Calculated properties

When the (100) face of Sn2Pb3SeTe4 [I4mm] (4.5 Å thick film) is calculated with DFT (PBE), the electron affinity is 3.64 eV.

We ran DFT (PBE) on the (11-20) face of In2NP [P3m1] (3.8 Å thick film) and found that its electron affinity is 3.56 eV.

When the (010) surface of AlBN2 [Pmc21] (20.1 Å film) is calculated with DFT (PBEsol), the electron affinity is 3.13 eV.

We ran PW91 on the (001) face of stishovite (silica) [P42/mnm] (6.7 Å thick film) and found that its electron affinity is 4.73 eV. When SiO2 (amorphous) is measured, the electron affinity is 0.9 eV (300 K, approximate).

When the (110) face of zinc telluride (ZnTe) (6.4 Å thick film) is calculated with SCAN, the electron affinity is 3.66 eV. In the lab, ZnTe (cubic, F-43m) shows an electron affinity of 3.53 eV (298 K).

When an ultrathin sheet of alpha-platinum dioxide [P-3m1] (1L) is calculated with HSE06@PBE, the electron affinity is 4.83 eV.

We ran DFT-LDA on an ultrathin sheet of BiSnSbTe4 [R3m] (1L) and found that its electron affinity is 4.47 eV.

When the (100) surface of HgSO4 [Pmn21] (9.8 Å film) is calculated with DFT-LDA, the electron affinity is 6.44 eV.

We ran r2SCAN meta-GGA on the (010) surface of AgInS2 [Pna21] (12.3 Å film) and found that its electron affinity is 4.60 eV.

When an ultrathin sheet of cadmium chloride (CdCl2) [R-3m] (3-layer) is calculated with HSE06@PBE, the electron affinity is 3.99 eV.

When the (11-20) face of GaInNAs [P3m1] (5.4 Å thick film) is calculated with r²SCAN+D3(BJ), the electron affinity is 4.57 eV.

We ran RPBE on an ultrathin sheet of Sc3Sb5Te12 (remark: doubtful) and found that its electron affinity is 4.30 eV.

We ran r2SCAN meta-GGA on the (11-20) face of w-boron nitride (7.7 Å thick film) and found that its electron affinity is 2.35 eV. As measured, BN (cubic, F-43m) has an electron affinity of -0.3 eV.

We ran HSE06@PBE on the (10-10) face of hexagonal sodium antimonide [P63/mmc] (4.6 Å thick film) and found that its electron affinity is 2.31 eV. As measured, Na3Sb (hexagonal, P63/mmc) has an electron affinity of 2.5 eV (n-type).

When the (110) face of vacancy-ordered double perovskite cesium hexabromoplatinate [Fm-3m] (11.3 Å thick film) is calculated with r²SCAN+D3(BJ)-ATM, the electron affinity is 5.05 eV.

When the (11-20) face of AlGaPSb [P3m1] (8.2 Å thick film) is calculated with DFT-LDA, the electron affinity is 4.10 eV.

When the (11-20) face of ordered Sc0.5In0.5N [P3m1] (8.9 Å thick film) is calculated with DFT (PBE), the electron affinity is 3.37 eV.

We ran LAK on a film, in (010) orientation, of Al2InP3 (slab thickness ca. 12 Å, Miller indices {110} referred to the underlying cubic lattice) and found that its electron affinity is 4.23 eV.

We ran r²SCAN+rVV10 on an ultrathin sheet of ordered InSe0.5S0.5 [R3m] (3-layer) (remark: doubtful) and found that its electron affinity is 4.88 eV.

We ran DFT (PBE) on the (11-20) surface of Ga2Al3P3As2 [R3m] (5.9 Å film) and found that its electron affinity is 4.98 eV.

When the (11-20) surface of Sn3Ge2Si [P3m1] (4.3 Å film, hydrogen-capped) is calculated with DFT (PBE), the electron affinity is 3.49 eV.

When the (11-20) face of Sn4GeSeTe4 [R3m] (6.5 Å thick film) is calculated with DFT (PBEsol), the electron affinity is 4.20 eV.

We ran DFT-LDA on an ultrathin sheet of Bi2Te2Se (remark: doubtful) and found that its electron affinity is 4.75 eV.

When an ultrathin sheet of tungsten ditelluride (WTe2) [R3m] (3-layer) is calculated with DFT (PBE) (remark: doubtful), the electron affinity is 3.79 eV.

When a neutral O vacancy (V_O) in a sheet of magnesium titanate (MgTiO3) (30 atoms per supercell) is calculated with HSE06 hybrid DFT (remark: doubtful), the electron affinity is 2.92 eV.

We ran PBE+D3(BJ) on an ultrathin sheet of WSeTe [R3m] (3-layer) (remark: doubtful) and found that its electron affinity is 5.11 eV.

When the (001) face of potassium chloride (KCl) (15.6 Å thick film) is calculated with DFT-LDA, the electron affinity is 1.40 eV. Experiment gives KCl (Fm-3m) an electron affinity of 0.6 eV (published photoelectric threshold minus luminescence-excitation gap).

We ran PBE+D3(BJ) on an ultrathin sheet of titanium trisulfide (TiS3) [P21/m] (1L) and found that its electron affinity is 5.09 eV.

When the (100) face of TiHfSr2O6 [I4/m] (11.2 Å thick film) is calculated with DFT (PBE), the electron affinity is 3.27 eV.

We ran WC on an ultrathin sheet of CdCl2-type cobalt chloride (1L) and found that its electron affinity is 6.01 eV.

When the (110) face of rubidium auride (RbAu) [Pm-3m] (11.9 Å thick film) is calculated with RPBE, the electron affinity is 2.43 eV.

When the (10-10) surface of wurtzite GaSb [P63mc] (3.7 Å film) is calculated with WC, the electron affinity is 3.79 eV. When GaSb (cubic, F-43m) is measured, the electron affinity is 4.06 eV (300 K).